DFT results

Sn3Ge7Si2 in C2, point defect v_Ge⁰ (site 4 of 6), 36-atom supercell by DFT-HSE06 => N(E) within ~0.4 eV of E_F 0.134 states/eV per atom
Ti2TaW2N5 in P3m1, point defect C_N (next to 3 Ta and 3 Ti), 1-in-20 replacement by DFT-PBEsol => substitution energy 2.06 eV
KN3 in R-3m, (11-20) surface plane, 4.1 Å thick layer by r2SCAN+rVV10 => computed band gap E_g 4.67 eV
β′-TiNi2Al by DFT-PBEsol => lattice parameter a 5.826 angstrom; vs measured: a = 5.895 Å (Heusler, fully ordered, Guinier X-ray powder diffraction)
IrNi in R-3m, Pt substituting for Ni, 1 in 16 by DFT-HSE06 (remark: doubtful: it includes the strain energy of another functional's geometry) => substitution energy -0.06 eV
ordered Hf0.5Zr1.5N in Amm2, (010) surface plane, 3.8 Å thick layer by DFT-HSE06 => WF 3.51 eV
TiSn3S8 in P3m1, point defect Sb_S (site 7 of 8), 1-in-24 replacement by rVV10 (remark: doubtful: the moment doesn't fit the electron count, so bands are partly filled on this k-mesh) => computed highest occupied to lowest unoccupied eigenvalue gap 0.000 eV
TiTa3Co8 in P-4m2, point defect Zr_Ta (next to 12 Co and 4 Ta), 1-in-6 replacement by DFT-PBEsol => substitution energy -0.15 eV
Mg2In7 in P-31m, (0001) surface plane, 14.4 Å thick layer by PET-OMat-S (machine-learned potential) => surface energy γ 0.42 J/m²
SrPd2In in R-3m, point defect Sr_i⁰, 32-atom supercell by DFT-HSE06 => N(E) within ~0.4 eV of E_F 0.402 states/eV per atom
Fe2Pt3 in Fdd2, (100) surface plane, 9.2 Å thick layer by r2SCAN+rVV10 => magnetic moment per atom 1.55 μB per atom
In2AlBSb4 in Pmm2, point defect Ga_B, 1-in-4 replacement by DFT-PBEsol => computed highest occupied to lowest unoccupied eigenvalue gap 0.000 eV